AlRu3Ni4 (Pmmm), +1.5% (001) biaxial strain; PBEsol; theoretical band-gap energy 0.0 eV
C16H6Cl2N4 (P21/c), under 6 GPa; HSE06+D3(BJ); theoretical band-gap energy 1.9 eV
ordered Hf0.5Zr0.5TaN2 (R3m); LDA; theoretical band-gap energy 0.0 eV
ordered Sc0.25In0.25Al0.5N (Cmmm); HSE06; theoretical band-gap energy 3.1 eV
ordered Ga0.625Al0.375Te0.125Se0.875 (P3m1), -0.75% (0001) biaxial strain; LC-ωPBE; theoretical band-gap energy 5.4 eV
Ag2Cr2SnS6 (C2/m), C2/m order with 33% unlike pairs; HSE06 (remark: doubtful: the cells may differ in a second way, such as a distortion that only some of them made, so their differences needn't come from the stated change); theoretical band-gap energy 0.5 eV
Ga2Np (Fd-3m); PBEsol; theoretical band-gap energy 0.0 eV
wurtzite InP; optB86b-vdW; theoretical band-gap energy 0.6 eV; vs experimental value: InP (P63mc): band gap 1.42 eV (nanostructure, 300 K, photoluminescence)
Pb3Te2Br2 (C2/m), -0.75% (001) biaxial strain; GLLB-SC; theoretical band-gap energy 2.1 eV
AuHf4GeC2 (P-6m2), -1.5% (0001) biaxial strain; HSE06; theoretical band-gap energy 0.0 eV
MgHg3Se4 (Amm2); HSE06; theoretical band-gap energy 0.5 eV
In2Sb2Al3As7 (R3m), at the lattice parameters of In2Ga2Al3As7; PBEsol; theoretical band-gap energy 0.0 eV
HgAlSbS (R3m); r2SCAN (remark: doubtful: the gap is so narrow that the bands may be crossed or inverted); theoretical band-gap energy 0.0 eV
Sn3HfO8 (Cmmm); PBE0@PBE; theoretical band-gap energy 4.4 eV
Zn2AgSc (Fm-3m); LDA; theoretical band-gap energy 0.0 eV
Al8N2P4SbAs (Fmm2); WC; theoretical band-gap energy 0.2 eV